Computed values

Task: estimate the PBEsol result for CaMg₂Bi₂ intermetallic in P-3m1.
Answer: V/N 29.5 Å^3/atom
Experimentally, it has a volume of 29.57 Å³/atom (173 K, diffraction).